First-principles data

PBE+D3(BJ) run on NbSSe [P6̄m2, no. 187] finished: mass density = 5.678 g/cm^3, mean NN distance = 2.529 Å, lattice constant a = 3.358 Å, length of lattice vector c = 12.21 Å, mean bond length between the Nb site and its 6 nearest neighbours = 2.529 Å
SevenNet-0 (machine-learned potential) run on ordered Ta₀.₅Nb₀.₅C [P3̄m1, no. 164] finished: E_form = -0.5 eV/atom
r2SCAN+D3(BJ) run on ZrSSe [C2/m, no. 12] (remark: doubtful) finished: electron effective mass = 0.56 m_0
PET-OMat-S (machine-learned potential) run on Ru-Ni-Al compound RuNiAl₂ [P4/mmm, no. 123], +1% (001) biaxial strain finished: softest optical mode frequency at q = 0 (negative if unstable) = 154.9 1/cm
r²SCAN run on altaite (PbTe) finished: VRH Poisson's ratio = 0.251, longitudinal acoustic velocity (polycrystalline average) = 3.102 km s⁻¹, speed of sound (shear waves, polycrystal) = 1.788 km s⁻¹, Debye characteristic temperature from elastic data = 180.9 K; vs measured: Poisson's ratio 0.256 (isotropic average of measured elastic constants), longitudinal speed of sound 2910 m/s (rock-salt, ultrasonic), transverse speed of sound 1.559 km/s, Debye temperature 176.7 K (rock salt, 0 K, from elastic constants, ultrasonic wave velocity)
GGA-PBEsol run on FeBC [P6₃mc, no. 186] finished: net magnetization = 0.9 μB per atom
PBE0@PBE run on K₆Si₂O₇ [P2₁/c, no. 14], under 4 GPa finished: calculated E_g^dir = 6.541 eV
MACE-MPA-0+D3(BJ) (machine-learned potential) run on magnesium aluminum niobium oxide Mg₄AlNbO₈ [I4̄, no. 82] finished: elastic constant C44 = 46.51 GPa